DFT results

We ran DFT-r2SCAN on α-Ti in P63/mmc and found that its volume per atom is 17 Å^3/atom. In the lab, it shows a volume of 17.66 Å³/atom (diffraction). We ran DFT (LDA) on BaPbSn2O6 in Pmm2 (at 4 GPa) and found that its volume per atom is 13 Å^3/atom. When ZrSiN2O in Cc is calculated with SevenNet-0+D3(BJ) (machine-learned potential), the volume per atom is 16 Å^3/atom. When Ga2AlP2N in P3m1 is calculated with MACE-MPA-0 (machine-learned potential), the volume per atom is 17 Å^3/atom. When MgPtAgGa in F-43m (at 8 GPa) is calculated with DFT-PBEsol, the volume per atom is 15 Å^3/atom. We ran GFN1-xTB (tight binding) on β-Si3N4 in P63/m (at 9 GPa) and found that its volume per atom is 11 Å^3/atom. In the lab, Si3N4 (P63/m) at ambient pressure shows a volume of 10.39 Å³/atom (150 K, diffraction). When Li2SbNbO6 in R-3 is calculated with DFT-PBE, the volume per atom is 11 Å^3/atom. When SrCd2S3 in Cmmm is calculated with AM05, the volume per atom is 25 Å^3/atom. When SrAlGe in P-6m2 is calculated with DFT-r2SCAN, the volume per atom is 25 Å^3/atom. We ran PET-MAD-S 1.6 (machine-learned potential) on InGaN2 in P3m1 and found that its volume per atom is 13 Å^3/atom. When ScGaAl6N8 in Pm is calculated with PET-OMAD-S (machine-learned potential), the volume per atom is 11 Å^3/atom. When Lu2CrN2O2 in P-6m2 (at 3 GPa) is calculated with MS2, the volume per atom is 12 Å^3/atom. When TiVN2 in Pmm2 (+1% biaxial strain in the (010) plane) is calculated with LAK, the volume per atom is 10 Å^3/atom. When GeSi2N4 in P21/m is calculated with PET-OMAD-S (machine-learned potential), the volume per atom is 11 Å^3/atom. When WMoTe4 in Cm (at 4 GPa) is calculated with PET-OMat-S+D3(BJ) (machine-learned potential), the volume per atom is 23 Å^3/atom. We ran GFN1-xTB (tight binding) on Ge11C in Cm and found that its volume per atom is 22 Å^3/atom. When Pb3HfZr2Se9 in P3m1 (at 4 GPa) is calculated with DFT-r2SCAN, the volume per atom is 28 Å^3/atom. We ran PET-OMat-S (machine-learned potential) on Zr3TiGaAl3 in Pm and found that its volume per atom is 18 Å^3/atom. When Zn3SSeTe in P3m1 is calculated with DFT-PBEsol, the volume per atom is 23 Å^3/atom. We ran PET-OMAD-S (machine-learned potential) on monoclinic ZrO2 in P21/c (-3% biaxial strain in the (001) plane) and found that its volume per atom is 11 Å^3/atom. In experiments on unstrained ZrO2 (P21/c), the volume is 11.74 Å³/atom (diffraction). When CdCoAl4 in Pmma is calculated with DFT-PBEsol, the volume per atom is 16 Å^3/atom. When Mo2C in Pbcn (-1.5% uniaxial strain along [100]) is calculated with DFT-PBE, the volume per atom is 12 Å^3/atom. When InGaAsSb in Pmm2 (-1.5% biaxial strain in the (001) plane) is calculated with DFT-PBEsol, the volume per atom is 28 Å^3/atom. When MoNb5N6 in Cmmm is calculated with SCAN, the volume per atom is 11 Å^3/atom.